| Formula | Space group | Case | measured | Method | Remark | Result |
|---|---|---|---|---|---|---|
| Mg4PdO6 | R-3c | - | - | MACE-MPA-0 (machine-learned potential) | without LO-TO splitting | ω_max(Γ) 640 cm^-1 |
| Bi1 Cl2 Cu1 S1 | No. 63 | - | volume 21.81 Å³/atom (diffraction) | rev-vdW-DF2 | - | average volume per atom 21.7 A^3/atom |
| Au4 P10 Pb1 | No. 160 | - | - | PET-MAD-S 1.6 (machine-learned potential) | - | ΔH_f -0.16 eV per atom |
| In2BAlN4 | Pm | - | - | DFT (LDA) | - | computed minimum direct band gap 0.616 eV |
| MoWTe4 | P-6m2 | - | - | rVV10 | - | bulk modulus K 40 GPa |
| C1 Ge3 | No. 8 | - | - | PET-OMat-S (machine-learned potential) | - | average volume per atom 17.5 A^3/atom |
| Sn5S7Se3 | P3m1 | P3m1 order with 30% unlike pairs | - | PBE+D3(BJ) | - | lattice parameter a 3.716 angstrom; lattice parameter c 29.26 angstrom; crystal density 5.007 g/cm³; mean nearest-neighbour (NN) spacing 2.615 angstrom |
| tantalum(IV) sulfide (TaS2) | - | nanosheet | - | DFT-PBE | - | lowest Γ-point phonon frequency excluding acoustic modes (imaginary reported as negative) 215.2 cm^-1 |
| ruthenium aluminide (RuAl) | No. 198 | - | RuAl (Pm-3m): volume 13.39 Å³/atom (diffraction) | MACE-MPA-0 (machine-learned potential) | - | average volume per atom 13.9 A^3/atom |
| Ni6 Sb1 Te2 | No. 107 | (110) plane strained biaxially by -1% | - | DFT (LDA) | - | out-of-plane strain ε_⊥ for the (110) orientation 1.319 % |
| calcium zirconium oxide (CaZrO3) | No. 99 | - | - | DFT (LDA) | - | effective mass of electrons 0.63 m₀ |
| OsSi | P63/mmc | started as wurtzite | - | DFT (r2SCAN) | doubtful | near-Fermi-level density of states (DOS, window half-width ≈ 0.2 eV) 0.385 states/eV per atom |
| In6 La1 | No. 125 | - | - | rSCAN | - | near-Fermi-level density of states (DOS, window half-width ≈ 0.4 eV) 0.251 states/eV per atom |
| ordered Ga0.5Al0.5As0.5Sb0.5 | No. 156 | (0001) plane strained biaxially by +2% | - | rev-vdW-DF2 | doubtful: the gap is so narrow that the bands may be inverted | harmonic mean of the directional hole effective masses 0.134 m₀ |
| antifluorite Li2S | Fm-3m | +2% biaxial strain in the (001) plane | - | MS2 | - | computed minimum direct band gap 4.809 eV |
| magnesium telluride (MgTe) | No. 186 | +3% [11-20] uniaxial strain | - | DFT-PBEsol | without LO-TO splitting | ω_max(Γ) 273 cm^-1 |
| C5 Ge1 Si4 Sn2 | No. 156 | (10-10) plane strained biaxially by +2.4% | - | DFT (r2SCAN) | - | average volume per atom 14.2 A^3/atom |
| Bi1 Ge1 Te2 | No. 10 | 67% unlike-species pairs, P2/m ordering | - | DFT-PBEsol | - | crystal density 7.611 g/cm³; mean nearest-neighbour (NN) spacing 3.090 angstrom |
| lanthanum lutetium oxide (LaLuO3) | No. 156 | - | LaLuO3 (Pnma): optical gap 5.6 eV (at an unstated temperature, on a single crystal) | hybrid DFT (HSE06) | - | computed minimum direct band gap 5.949 eV |
| Mg2 Pb1 S5 Sn2 | No. 139 | (001) plane strained biaxially by +2% | - | DFT-PBE | - | computed minimum direct band gap 0.198 eV |
| C7 Nb1 Si6 | No. 160 | - | - | GFN1-xTB (tight binding) | - | average volume per atom 11.6 A^3/atom |
| Hf1 Li8 O6 | No. 148 | (0001) plane strained biaxially by +1.2% | - | PET-OMAD-S (machine-learned potential) | - | total energy per atom referenced to zero strain 1.560 meV/atom; average in-plane normal stress (+ tensile, − compressive) 2.338 GPa |
| blue gold (AuIn2) | - | - | - | DFT-PBE | - | bulk modulus K 54 GPa |
| Co11 Mo2 Ni1 Ta2 | No. 38 | (001) plane strained biaxially by -2.25% | - | DFT-PBEsol | doubtful | total energy per atom referenced to zero strain 19.70 meV/atom |
| niobia (Nb2O5) | No. 139 | - | Nb2O5 (C2/c): volume 11.91 Å³/atom (diffraction) | PET-MAD-S 1.6 (machine-learned potential) | - | average volume per atom 18.8 A^3/atom |
| SrCaTi2O6 | P4mm | +2.4% biaxial strain in the (001) plane | - | DFT (LDA) | - | effective mass of electrons 0.57 m₀ |
| Ge1 In1 O1 Sc1 | No. 166 | - | - | DFT-PBEsol | - | ΔH_f -1.09 eV per atom |
| C6 Mo5 W1 | No. 38 | -1.5% [001] uniaxial strain | - | PBE+SOC | - | computed E_g 0.00 eV |
| fcc cobalt | - | -1.5% [110] uniaxial strain | unstrained Co (fcc, Fm-3m): saturation moment per atom 1.74 μB (saturation magnetization) | DFT (LDA) | - | magnetization M 1.57 μB/atom |
| tetragonal PbTiO3 | P4mm | +1% biaxial strain in the (110) plane | - | hybrid DFT (HSE06) | - | computed minimum direct band gap 3.869 eV |
| thiogallate-type cadmium thioaluminate | - | +2.4% biaxial strain in (110), no Poisson relaxation | unstrained CdAl2S4 (tetragonal, I-4): band gap 4.2 eV (approximate) | DFT-PBEsol | - | computed E_g 2.61 eV |
| copper zinc tin sulfide (Cu2ZnSnS4) | No. 82 | (001) plane strained biaxially by +1.6% | unstrained Cu2ZnSnS4 (I-4): volume 20.02 Å³/atom (293 K, diffraction) | PET-OMat-S (machine-learned potential) | - | average volume per atom 20.6 A^3/atom |